DFT results

DFT-PBE predicts that MgNiP [Pnma] has a magnetization M of 0.00 Bohr magnetons per atom.
r2SCANh predicts that AlAsTeZn [Pmn2$_1$] has a V/N of 25.4 A^3/atom.
DFT-HSE06 gives AsCd$_3$ISe$_4$ [P6$_3$mc] a calculated band gap of 2.58 eV.
r2SCAN+rVV10 predicts that CsO$_3$Te [R3m] has a magnetization M of 0.00 Bohr magnetons per atom.
r2SCAN+rVV10 gives LaPaSe4 [P2/m] a magnetization M of 0.00 Bohr magnetons per atom.
DFT-HSE06 predicts that ferrous chromate [Cmmm] has an E$_g$ (HSE06) of 0.00 eV.
DFT-PBE predicts that HfAsH [P63/mmc] has a ρ$_{calc}$ of 10.22 g/cm^3 and an atomization energy per atom of 4.61 eV per atom.
r2SCAN+rVV10 predicts that AgBr$_6$CoCs$_2$ [I4/mmm] has a highest magnetic moment on any atom of 2.20 Bohr magnetons and an unsigned degree of spin polarisation at E$_F$ of 100 %.
DFT-r2SCAN gives Al$_3$GaNi$_2$Sc$_3$ [P-6] a V/N of 16.4 A^3/atom.
DFT-PBE gives B$_4$YZn [Cmmm] a ρ$_{calc}$ of 5.29 g/cm^3, a decomposition energy (negative if stable) of 156 meV atom⁻¹, an atomization energy per atom of 5.39 eV per atom and a Fermi-level density of states of 0.13 per eV per atom.
DFT-r2SCAN predicts that MoNb [Cmmm] has a ρ$_{calc}$ of 9.41 g/cm^3, a decomposition energy (negative if stable) of 49 meV atom⁻¹, an atomization energy per atom of 6.11 eV per atom and a Fermi-level density of states of 0.59 per eV per atom.
DFT-r2SCAN predicts that Lu$_4$N$_2$S$_3$ [C2/m] has a magnetization M of 0.00 Bohr magnetons per atom.
r2SCAN+U gives CoO$_3$V [P-1] a V/N of 10.1 A^3/atom.
DFT-r2SCAN gives Fe$_2$NbSc$_3$Si$_4$ [Cm] a ΔE$_f$ of -0.66 eV per atom.
DFT-r2SCAN predicts that AlMo$_3$Nb$_3$Sn [R3] has a ΔE$_f$ of -0.21 eV per atom.
a fit to the RPA's screening (on r2SCAN's bands) predicts that B$_2$MgSe$_4$ [I-4] has an inverse screening length μ of 1.26 Å⁻¹.
r2SCAN+rVV10 predicts that zinc dihydroxide [P-3m1] has a V/N of 7.9 A^3/atom. As measured, Zn(OH)2 (P212121) has a volume of 10.65 Å³/atom (50 K, diffraction).
GW (G₀W₀@r2SCAN) gives scheelite-type hafnium germanate a calculated band gap of 6.82 eV.
DFT-PBE gives Pb3O2(TeO3) [Cmc21] a magnetization M of 0.00 Bohr magnetons per atom.
DFT-r2SCAN predicts that RhBe3 [P63/mmc] has a calculated band gap of 0.00 eV.
DFT-r2SCAN predicts that Ba2NiMn2O5 [I-4m2] has a ρ$_{calc}$ of 5.74 g/cm^3, a decomposition energy (negative if stable) of 226 meV atom⁻¹, an atomization energy per atom of 5.02 eV per atom and a Fermi-level density of states of 0.20 per eV per atom.
an optimally tuned hybrid (PBE-based, with a spin-orbit correction) gives BaCsSb [P4/nmm] a calculated band gap indirectness (E$_{dir}$ − E$_g$) from the optimally tuned hybrid of 0.00 eV.
DFT-r2SCAN predicts that Hf$_2$N$_4$ScTa$_2$ [R-3m] has a ρ$_{calc}$ of 12.47 g/cm^3, an atomization energy per atom of 7.40 eV per atom and a Fermi-level density of states of 0.42 per eV per atom.
r2SCAN+rVV10 gives Ba$_4$BrI$_4$N [I222] a magnetization M of 0.00 Bohr magnetons per atom.
DFT-r2SCAN gives GeMgMn$_2$ [Cmcm] a calculated band gap of 0.00 eV.
DFT-r2SCAN predicts that Cu$_2$O$_5$Sr$_2$ [Pbam] has a V/N of 12.3 A^3/atom.
DFT-r2SCAN predicts that C$_3$Mo$_2$N$_4$Ti$_5$ [R3m] has a ΔE$_f$ of -1.29 eV per atom.
DFT-r2SCAN predicts that Ba$_2$CeO$_6$Ti [Fm-3m] has a ρ$_{calc}$ of 6.22 g/cm^3 and an atomization energy per atom of 6.38 eV per atom.
r2SCAN+U+rVV10 predicts that SrLaMnO4 [Cmmm] (remark: the magnetic order is undecided) has a magnetization M of 0.57 Bohr magnetons per atom.
DFT-r2SCAN gives PtSiZr [P-62m] a magnetization M of 0.00 Bohr magnetons per atom.
r2SCAN+rVV10 predicts that Cs2ZnCl2F2 [I4/mmm] has a calculated smallest valence-to-conduction band separation at the same k-point of 4.97 eV.
DFT-r2SCAN predicts that BH$_5$Mg [F222] has a calculated band gap of 5.26 eV.